Within r2SCAN, MgIn$_{2}$SnN$_{4}$ in I$\bar{4}$2m, #121 is found to have a calculated E$_{gap}$ of 0.7 eV.

Within HSE06, BaHf4N6 in P21/m is found to have a calculated E$_{gap}$ of 2.8 eV.

MgInGaO$_{4}$ in P4$_{1}$22, #91 was studied in HSE06, where its calculated E$_{gap}$ equals 3.9 eV.

MnGe(BO$_{3}$)$_{2}$ in R$\bar{3}$, #148 was studied in r2SCAN+U, where its calculated E$_{gap}$ equals 4.0 eV.

orthorhombic ZnGeN2 in Pna21 was studied in HSE06, where its calculated E$_{gap}$ equals 3.3 eV. Measurements on it find a band gap of 3.2 eV (powder, diffuse reflectance at room temperature).

Within r2SCAN, Mo$_{26}$Ga in Im$\bar{3}$m, #229 (no spin) is found to have a calculated E$_{gap}$ of 0.0 eV.

Ag2InGaTe4 in I-4 was studied in HSE06, where its calculated E$_{gap}$ equals 1.1 eV. When AgGa0.5In0.5Te2 (alloy, I-42d) is measured, the band gap is 1.14 eV (film, optical absorption).

Within PBEsol, MnP-type PtGe is found to have a calculated E$_{gap}$ of 0.0 eV. In the lab, PtGe (Pnma) shows a band gap of 0 eV (a metal, no gap).

Within HSE06, calcite-type GaBO$_{3}$ in R$\bar{3}$c, #167 is found to have a calculated E$_{gap}$ of 6.4 eV.

Within HSE06, bismuthinite (Bi2S3) in Pnma is found to have a calculated E$_{gap}$ of 2.0 eV. Measurements on it find a band gap of 1.3 eV (298 K).

Within HSE06, Li$_{4}$MnNb$_{2}$WO$_{12}$ in P1, #1 is found to have a calculated E$_{gap}$ of 3.4 eV.

HgGa$_{4}$As$_{4}$S in R3m, #160 was studied in r2SCAN, where its calculated E$_{gap}$ equals 0.7 eV.

Ag$_{8}$MoSb$_{7}$S$_{8}$ in P1, #1 was studied in HSE06, where its calculated E$_{gap}$ equals 0.0 eV.

Within HSE06, Mo$_{3}$S$_{4}$ in R$\bar{3}$, #148 is found to have a calculated E$_{gap}$ of 0.0 eV. Measurements on Mo3S4 (R-3) find a band gap of 0 eV (Mo6PbS8 type, a metal, no gap).

Within r2SCAN+rVV10, ordered Mg$_{0.8}$Cd$_{0.2}$Se in Cmc2$_{1}$, #36 is found to have a calculated E$_{gap}$ of 2.8 eV.

Zn$_{2}$GeSiN$_{4}$ in P2$_{1}$, #4 (start: r²SCAN) was studied in GW (G0W0 from r2SCAN), where its calculated E$_{gap}$ equals 4.4 eV.

Within r2SCAN+rVV10, Ca$_{3}$In$_{2}$Cl$_{8}$ in R$\bar{3}$m, #166 is found to have a calculated E$_{gap}$ of 4.1 eV.

RuSb$_{7}$Te$_{16}$F$_{48}$ in P1, #1 was studied in HSE06, where its calculated E$_{gap}$ equals 1.1 eV.

CuHg$_{2}$GaTe$_{4}$ in Pmn2$_{1}$, #31 was studied in HSE06+D3, where its calculated E$_{gap}$ equals 0.8 eV.

Within HSE06, Ba$_{5}$Ti$_{2}$N$_{6}$ in P$\bar{1}$, #2 is found to have a calculated E$_{gap}$ of 2.4 eV.

Within an optimally tuned hybrid with spin-orbit coupling, ilmenite-type MgGeO$_{3}$ in R$\bar{3}$, #148 is found to have a calculated E$_{gap}$ of 6.7 eV. Measurements on MgGeO3 (Pbca) find an optical gap of 5.68 eV (polycrystal, 295 K, diffuse reflectance).

Within HSE06, In$_{16}$Ge$_{15}$OsTe$_{48}$ in P31m, #157 is found to have a calculated E$_{gap}$ of 0.9 eV.

Within HSE06, Nd$_{2}$Be$_{2}$GeO$_{7}$ in P$\bar{4}$2$_{1}$m, #113 (remark: 4f levels left out) is found to have a calculated E$_{gap}$ of 6.2 eV.

Ba$_{24}$Sr$_{7}$SnO$_{32}$ in R3m, #160 was studied in r2SCAN0, where its calculated E$_{gap}$ equals 3.7 eV.

Ba$_{5}$Bi$_{2}$O$_{2}$ in P4/mmm, #123 was studied in QSGW, where its calculated E$_{gap}$ equals 1.3 eV.

ZnCoB$_{4}$C$_{16}$N$_{16}$ in P$\bar{3}$m1, #164 was studied in HSE06, where its calculated E$_{gap}$ equals 4.1 eV.

CrCd7Si8As4P12 in P1 was studied in r2SCANh, where its calculated E$_{gap}$ equals 1.5 eV.

Within DD-RSH-CAM with spin-orbit coupling, YWN3 in C2/c is found to have a calculated E$_{gap}$ of 3.7 eV.

La3SbS6 in P21 was studied in DD-RSH-CAM with spin-orbit coupling, where its calculated E$_{gap}$ equals 2.4 eV.

GeSeS in P2$_{1}$/c, #14 was studied in HSE06+D3, where its calculated E$_{gap}$ equals 2.7 eV.

Tl$_{4}$SrCl$_{6}$ in R$\bar{3}$c, #167 was studied in HSE06, where its calculated E$_{gap}$ equals 4.4 eV.

AgCuCdSiS$_{4}$ in I$\bar{4}$, #82 was studied in HSE06 with spin-orbit coupling, where its calculated E$_{gap}$ equals 2.1 eV.